We ran MACE-MPA-0 (machine-learned potential) on AuPO2 (space group R-3m, rhombohedral) and found that its cell volume per atom is 13.4 Å3/atom. When alpha-quartz-type CO2 (at p = 10 GPa) is calculated with DFT-PBEsol, the cell volume per atom is 6.8 Å3/atom. As measured, CO2 (Pa-3) at ambient pressure has a volume of 14.82 Å³/atom (150 K, diffraction). When HfZrO4 (space group P21/m, monoclinic) ((010)-plane biaxial strain: -0.5%) is calculated with PET-MAD-S 1.6 (machine-learned potential), the cell volume per atom is 11.1 Å3/atom. When CaMgTa2N4 (space group I-4m2, tetragonal) is calculated with PET-OMat-S (machine-learned potential), the cell volume per atom is 11.2 Å3/atom. We ran MACE-MPA-0 (machine-learned potential) on TiV4Si3 (space group I4/mcm, tetragonal) and found that its cell volume per atom is 13.4 Å3/atom. We ran DFT-PBE on Mg2BiTaN4 (space group I-4m2, tetragonal) and found that its cell volume per atom is 12.6 Å3/atom. When Sc7InN8 (space group C2/m) (-1% biaxial strain in the (010) plane) is calculated with r2SCAN+D3(BJ)-ATM, the cell volume per atom is 11.3 Å3/atom. We ran AM05 on ThAl (space group Cmcm, orthorhombic) (+3.6% uniaxial deformation along [100]) and found that its cell volume per atom is 26.2 Å3/atom.